DFT results

formula & symmetry & case & functional & result & experiment \\
\hline
Cd₂Zn₃Se₃Te₂ & R3m & - & HSE06 & calculated minimum direct band gap 0.859 eV & - \\
Pb4SbBr5 & C2/m & on the lattice of Ba4SbBr5 & HSE06 & calculated minimum direct band gap 0.933 eV; direction-averaged hole mass m_h (harmonic mean) 0.388 m_e & - \\
Li₃VO₄ & I4̄2m & - & HSE06 & calculated minimum direct band gap 5.902 eV & Li3VO4 (Pmn21): optical gap 3.87 eV (single crystal, UV-visible transmission edge) \\
YOI & P4/nmm & - & rev-vdW-DF2 & calculated minimum direct band gap 3.588 eV & - \\
C₄H₉N₅ & C2/c & - & HSE06+D3 & calculated minimum direct band gap 6.993 eV & - \\
Sr₄Al₂Ge₂AsP & Pm & - & HSE06 & calculated minimum direct band gap 1.089 eV; 50th-percentile optical transition energy 2.975 eV & - \\
Zn₂LaBiO₆ & R3̄ & +3.6% shear strain between [11-20] and [1-100] & evGW@r2SCAN & calculated minimum direct band gap 4.457 eV & - \\
HfZrMo₄O₁₆ & C2 & - & PBEsol & calculated minimum direct band gap 2.989 eV & - \\
K₅AgO₂Se & P4/mmm & +1% uniaxial strain along [001] & HSE06 & calculated minimum direct band gap 2.811 eV; direction-averaged hole mass m_h (harmonic mean) 2.026 m_e; strain energy 0.404 meV atom⁻¹; uniaxial stress σ (positive in tension) 0.445 GPa & - \\
PbCd₃S₃Se & R3m & - & PBEsol+D3(BJ) & calculated minimum direct band gap 1.042 eV & - \\
Ca₂B₂SiO₇ & P4̄2₁m & +2% uniaxial strain along [100], other dimensions held & LDA & calculated minimum direct band gap 5.767 eV & - \\
GaPbIO₆ & P312 & - & GW (G0W0@HSE06) & calculated minimum direct band gap 4.890 eV & - \\